DFT results

| Compound | Symmetry | System | lab value | Method | Remark | Result |
|---|---|---|---|---|---|---|
| Pb3ZnSn2S6 | No. 12 | - | - | PBEsol+U | - | calculated smallest direct gap 0.373 eV |
| TaTiZnGa | I-4m2 | - | - | MS1 | - | mean atomic volume 15.4 A^3/atom |
| Pb2S3 | No. 166 | - | - | r2SCAN+rVV10+SOC | - | mean atomic volume 24.3 A^3/atom |
| Au2Ag2Al | No. 139 | - | - | r2SCAN | - | ρ 12.57 g/cm^3; mean nearest-neighbor separation 2.754 Å; unit-cell parameter a 3.056 Å; unit-cell parameter c 18.02 Å; mean distance between the gold site and the 13 closest atoms 2.910 Å |
| NaAl2S3I | Cm | - | - | MACE-MPA-0 (machine-learned potential) | - | mean atomic volume 26.9 A^3/atom |
| YGaF6 | Fm-3m | - | - | HSE06 | - | calculated smallest direct gap 8.965 eV |
| MgAl2O4 spinel | Fd-3m | +1.2% uniaxial strain along [111] | MgAl2O4 (spinel, Fd-3m): refractive index 1.727 (at 589 nm, depends strongly on impurities); unstrained MgAl2O4 (Fd-3m): electronic permittivity 2.77 (300 K, infrared reflectance) | r2SCAN | - | lowest ω_opt(Γ) (< 0 if imaginary) 260.9 1/cm; relative permittivity εr (electronic contribution, averaged over directions) 2.908; long-wavelength index of refraction (isotropic average) 1.705; birefringence (ne − no) 0.007 |
| MgZnSe2 | No. 31 | - | - | HSE06 | - | calculated smallest direct gap 2.379 eV |
| VMoN2 | Pnnm | - | - | r2SCAN | - | mean atomic volume 9.3 A^3/atom |
| LiAgAl2Se4 | No. 82 | - | - | PET-MAD-S 1.6 (machine-learned potential) | - | mean atomic volume 23.9 A^3/atom |
| SrAl2Si2O8 | No. 147 | - | - | PBEsol | - | mean atomic volume 13.7 A^3/atom |
| HfNi5 | Cmmm | on the lattice of HfPd5 | - | PBEsol+SOC | - | DOS within ~0.2 eV of EF 1.478 states/eV per atom; highest spin moment of any atom 0.104 Bohr magnetons; magnitude of the largest atomic orbital magnetic moment 0.012 Bohr magnetons |
| Ca2AgAu | No. 38 | - | - | HSE06 | - | DOS within ~0.2 eV of EF 0.471 states/eV per atom; Fermi-surface average of vF 6.283 10⁵ m/s |
| CdIrF6 | No. 148 | - | - | HSE06 | without LO-TO splitting | highest optical phonon frequency at Γ 651 1/cm |
| WNi2Cu | No. 123 | - | - | PBEsol+DMFT | - | largest persistent d-electron local moment in the paramagnet 0.053 Bohr magnetons; maximum equal-time d-shell moment 1.022 Bohr magnetons; QP mass enhancement 1.256 |
| YInO3 | No. 33 | - | - | r2SCAN | - | ΔHf -2.83 eV atom⁻¹ |
| CdIn2GeO6 | No. 148 | lattice parameters set to CdIn2SiO6 values | - | PBEsol+D3 | - | calculated bandgap energy 1.06 eV |
| Pt3Cu2Ga | No. 10 | - | - | HSEsol | - | DOS within ~0.4 eV of EF 0.250 states/eV per atom |
| BaSrAlGe | Amm2 | - | - | PBEsol | - | DOS within ~0.2 eV of EF 0.641 states/eV per atom; Fermi-surface average of vF 2.461 10⁵ m/s; Hill-averaged shear modulus GH 19.72 GPa; polycrystalline Young's modulus (Hill) 48.62 GPa; Drude plasma energy ħω_p averaged over directions 1.944 eV; direction-averaged resistivity scaling figure of merit (ρ0λ) 39.29 10⁻¹⁶ Ω m² |
| half-Heusler NbFeBi | No. 216 | - | - | PET-OMat-S+D3(BJ) (machine-learned potential) | - | longitudinal wave speed cL in a polycrystal 4.764 km s⁻¹; speed of sound (shear waves, polycrystal) 2.536 km s⁻¹; elastic-constant Debye temperature TD 320.4 K |
| BaAs3 | No. 14 | - | - | r2SCAN | - | mean atomic volume 29.2 A^3/atom |
| Li4Sr3SnGeN6 | No. 8 | - | - | LDA | - | mean atomic volume 13.3 A^3/atom |
| Cd3SSe2 | No. 36 | lattice parameters set to Hg3SSe2 values | - | HSE06 | - | calculated smallest direct gap 1.780 eV |
| ZrSnO4 | No. 12 | - | - | HSE06 | - | calculated bandgap energy 5.16 eV |